DFT-PBEsol predicts that wurtzite BeSe (shear strain of +4.5% between the [1-100] and [11-20] directions) has a lowest optical phonon at the zone centre (negative if imaginary) of 92.94 cm⁻¹, a mean lattice thermal conductivity at 300 K of 83.72 W/(m K), a lattice thermal conductivity across the c axis at 300 K of 84.87 W/(m K), a lattice thermal conductivity along the c axis at 300 K of 81.42 W/(m K) and a mean lattice thermal conductivity at 300 K with a single isotope of each element of 184.4 W/(m K).
DFT-HSE06 predicts that tetragonal ZnGa2S4 (I-42m) has an energy of formation of -0.86 eV per atom.
DFT (LDA) gives MgZn3Se4 (P-43m) a volume of 22.5 Å³ per atom.
vdW-DF2 gives hexagonal BaCuBi (P-6m2) a calculated band gap of 0.00 eV.
DFT-r2SCAN predicts that rhombohedral CrNiF6 (R-3) has a lowest optical phonon at the zone centre (negative if imaginary) of 145.1 cm⁻¹.
DFT-r2SCAN gives orthorhombic La2Au3Cu (Pmm2) a volume of 23.5 Å³ per atom.
PET-MAD-S 1.6 (machine-learned potential) gives rhombohedral GeSn5C2 (R3m) (remark: without LO-TO splitting) a top optical phonon of 649 cm⁻¹.
DFT (LDA) predicts that tetragonal Ca4AlAs (P4/mmm) has a volume of 29.8 Å³ per atom.
DFT-PBEsol gives tetragonal FeIn (P4/mmm) a volume of 15.4 Å³ per atom.
PBEsol+D3(BJ) gives tetragonal CdSnZn2Te4 (I-4) an energy of formation of -0.05 eV per atom.
DFT-HSE06 gives trigonal Ni9InSb2 (P-3m1) a calculated band gap of 0.00 eV.
DFT-PBEsol predicts that HgZn3S4 (P3m1) (remark: without LO-TO splitting) has a top optical phonon of 338 cm⁻¹.
PBEsol+DMFT predicts that hexagonal InVSe2 (P-6m2) (shear strain of +0.75% between the [0001] and [1-100] directions) has a calculated band gap of 0.00 eV.
DFT-HSE06 predicts that monoclinic Ga4N3As (Cm) has a density of states within about 0.4 eV of the Fermi level of 0.037 states/eV per atom.
DFT-r2SCAN gives W2MoGeC4 (P3m1) (remark: without LO-TO splitting) a top optical phonon of 723 cm⁻¹.
DFT (LDA) gives tetragonal CsKRb2Mg4Sb4 (I4mm) a volume of 31.9 Å³ per atom.
DFT-r2SCAN predicts that trigonal MgAgInSn (P3m1) has an energy of formation of -0.02 eV per atom.
r2SCAN+SOC gives rhombohedral BaIr2Ni (R3m) a volume of 22.6 Å³ per atom.
DFT-PBEsol gives tetragonal NaBiF4 (I41/amd) a static permittivity of 21.0.
DFT-PBEsol predicts that wurtzite GaN (P63mc) has a volume of 11.4 Å³ per atom. Experiment gives it a volume of 11.52 Å³/atom (diffraction).
DFT (LDA) predicts that rhombohedral Sc2Zn3Ge (R-3m) has an energy of formation of -0.47 eV per atom.
DFT-PBEsol gives Ti6Ga2C (Fm-3m) a lowest optical phonon at the zone centre (negative if imaginary) of 110.8 cm⁻¹.
PBEsol+DMFT predicts that AlB2-type CrB2 (ε_biax = +0.75% in the (11-20) plane) has a largest lasting moment of a d shell in the paramagnet of 1.105 μB, a largest instantaneous moment of a d shell of 2.173 μB and a mass enhancement of the quasiparticles of 2.708.
DFT-r2SCAN gives B2 RuSi a resistivity at 300 K of 4.3 μΩ cm.